ordered Ga0.8Al0.2P0.2As0.8 (#8) was studied in LDA (remark: doubtful: it includes the strain energy of another functional's geometry), where its formation enthalpy equals -0.35 eV atom⁻¹.

Within PBE, MgSiSb2 (#123) (remark: doubtful: it includes the strain energy of another functional's geometry) is found to have a formation enthalpy of 0.34 eV atom⁻¹.

Within WC, In4PSb3 (P-4m2) is found to have a formation enthalpy of -0.07 eV atom⁻¹.

Sr2SeSO6 (Pm) was studied in SevenNet-l3i5 (machine-learned potential), where its formation enthalpy equals -2.03 eV atom⁻¹.

W2MoSi6 (#21) was studied in PBEsol, where its formation enthalpy equals -0.45 eV atom⁻¹.

Within r2SCAN, WTeO6 (#99) is found to have a formation enthalpy of -1.60 eV atom⁻¹.

Hf3NbO8 (P4/mmm) was studied in MACE-MPA-0 (machine-learned potential), where its formation enthalpy equals -3.37 eV atom⁻¹.

Within PBE, LuCo6Ge6 (#191) is found to have a formation enthalpy of -0.35 eV atom⁻¹.

Ag3Au3Sn2 (R3m) was studied in PBEsol, where its formation enthalpy equals -0.03 eV atom⁻¹.

Within PBEsol, Rh6PbGe (#187) (remark: doubtful: it includes the strain energy of another functional's geometry) is found to have a formation enthalpy of -0.04 eV atom⁻¹.

CdSnGe2O7 (C2) was studied in LDA (remark: doubtful: it includes the strain energy of another functional's geometry), where its formation enthalpy equals -1.83 eV atom⁻¹.

Within PBE, NdNi9In2 (#127) is found to have a formation enthalpy of -0.21 eV atom⁻¹.

ordered In0.5Ga0.5Se (#160) was studied in LDA, where its formation enthalpy equals -0.51 eV atom⁻¹.

ordered HfS0.5Se1.5 (#156) was studied in LDA (remark: doubtful: it includes the strain energy of another functional's geometry), where its formation enthalpy equals -1.49 eV atom⁻¹.

Experiment gives ZrCo2 (Fd-3m) a formation enthalpy of -107 kJ/mol (298 K, direct synthesis calorimetry). Within PBE, C15 ZrCo2 (#227) is found to have a formation enthalpy of -0.33 eV atom⁻¹.

orthorhombic NiGe (Pnma) was studied in r2SCAN, where its formation enthalpy equals -0.26 eV atom⁻¹.

V2IrIn3 (#194) was studied in PBE, where its formation enthalpy equals 0.34 eV atom⁻¹.

ordered W0.75Mo0.25O3 (#75) was studied in PBE, where its formation enthalpy equals -2.10 eV atom⁻¹.

NbTiS3Se (#156) was studied in rev-vdW-DF2 (remark: doubtful: it includes the strain energy of another functional's geometry), where its formation enthalpy equals -1.20 eV atom⁻¹.

Within PBE, NaCuSe (P4/nmm) is found to have a formation enthalpy of -0.60 eV atom⁻¹.

Cu7Zn (#10) was studied in PET-OMAD-S (machine-learned potential), where its formation enthalpy equals -0.03 eV atom⁻¹.

Within PBE, Sc4CdSnC2 (P-6m2) is found to have a formation enthalpy of -0.63 eV atom⁻¹.

Within LDA, HfCoNiSi2 (#119) (remark: doubtful: it includes the strain energy of another functional's geometry) is found to have a formation enthalpy of -0.83 eV atom⁻¹.

Within PET-OMat-S (machine-learned potential), ordered WSi0.5Ge0.5 (#47) is found to have a formation enthalpy of 0.35 eV atom⁻¹.

ordered Sc0.4In0.2Al0.4N (#12) was studied in PW91, where its formation enthalpy equals -1.13 eV atom⁻¹.

ScInO3 (#167) was studied in PBE, where its formation enthalpy equals -2.40 eV atom⁻¹.

SnPbSi14 (#111) was studied in PBEsol, where its formation enthalpy equals 0.12 eV atom⁻¹.

Within PET-OMAD-S (machine-learned potential), ordered InAs0.75Sb0.25 (#8) is found to have a formation enthalpy of -0.15 eV atom⁻¹.

CuGaSeTe (#156) was studied in PET-OMat-S (machine-learned potential) (remark: doubtful: it includes the strain energy of another functional's geometry), where its formation enthalpy equals -0.10 eV atom⁻¹.

In experiments on PbTiO3 (macedonite, P4mm), the formation enthalpy is -1198.7 kJ/mol (298.15 K). cubic PbTiO3 (Pm-3m) was studied in PBEsol, where its formation enthalpy equals -2.39 eV atom⁻¹.

Ce2YLuO6 (#156) was studied in SevenNet-0 (machine-learned potential), where its formation enthalpy equals -3.43 eV atom⁻¹.

In3Ag5O4 (#6) was studied in TPSS (remark: doubtful: it includes the strain energy of another functional's geometry), where its formation enthalpy equals -0.28 eV atom⁻¹.